At the r2SCAN+D3(BJ) level, TiPtSe3Te (space group P3m1) shows an electronic density of states near the Fermi level (within about 0.4 eV) of 0.416 states/eV per atom.

According to HSE, Tl2VF6 (space group Fm-3m) has a largest local magnetic moment (spin contribution) of 1.018 μ_B.

According to r²SCAN, ScAuGa (space group P-62m) has a heat of formation of -0.81 eV atom⁻¹.

At the rev-vdW-DF2 level, RbVOI4 (space group C2/m) (remark: doubtful) shows a V/N of 31.7 Å3/atom.

At the r²SCAN level, neutral Ni on the Ir site in NbIrNi4 (space group F-43m) (simulation box of 24 atoms) shows an electronic density of states near the Fermi level (within about 0.4 eV) of 1.008 states/eV per atom.

According to r2SCAN+rVV10, a Pt-on-W substitution in β-tungsten silicide (1-in-9 replacement) has a calculated gap between the highest occupied and lowest unoccupied levels of 0.000 eV.

According to r²SCAN, a (10-10) slab of Zr3Ti3SiAs2 (space group P-62m) (t_film = 17.9 Å) has an electronic density of states near the Fermi level (within about 0.2 eV) of 0.658 states/eV per atom.

According to GGA-PBEsol, FeB (space group Pnma) has a lattice constant a of 5.318 Å, a length of lattice vector b of 2.939 Å, a unit-cell edge length c of 3.958 Å, a mass density of 7.156 g cm⁻³, an average distance from each atom to its closest neighbor of 1.955 Å and a minimum interatomic distance of 1.793 Å. Experiment gives FeB (Pnma) a = 5.501, b = 2.948, c = 4.06 Å (powder X-ray diffraction, on the paper's own axes) and a density of 6.75 g/cm³.

According to BLYP, a (11-20) slab of ordered Hf0.25Zr0.25Ti0.5N (space group R-3m) (t_film = 4.7 Å) has an electronic density of states near the Fermi level (within about 0.2 eV) of 0.622 states/eV per atom.

At the HISS level, ScPS4 (space group P-1) shows a calculated minimum direct energy gap of 3.492 eV and a directionally averaged hole effective mass (harmonic mean) of 1.258 m_e.

At the r²SCAN level, a (010) slab of Cu2ZnSiS3Se (space group Cm) (t_film = 7.4 Å) shows an EA of 3.73 eV.

According to HSE03, a (11-20) slab of TlAsTe2 (space group R3m) (t_film = 8.3 Å) has a valence band maximum below the vacuum level of 4.88 eV.

At the r²SCAN level, MnFeGa (space group I4mm) (remark: doubtful: it relaxed to a cell whose proportions differ from the given one's by over 8%) shows a compression modulus of 119 GPa.

At the PET-OMAD-S (machine-learned potential) level, a (010) slab of Ba3SiI2 (space group Fddd) (t_film = 10.4 Å) shows a surface energy of 0.23 J/m2.

According to GGA-PBEsol, a (010) slab of ordered NiGe0.25Si0.75 (space group Pmn21) (t_film = 10.4 Å) has a surface energy of 2.43 J/m2.

According to rVV10, a sheet of RhTeBr (space group C2/m) (3 layers) has a valence band maximum below the vacuum level of 5.26 eV.